Calculated properties

cesium tetrachlorocuprate (Cs₂CuCl₄) (Pnma, orthorhombic); revTPSS; energy of formation: -1.41 eV per atom
B2 cobalt aluminide (Pm3̄m, cubic); GGA-PBE; lattice constant a: 2.852 Å [experimental value: a = 2.86 Å]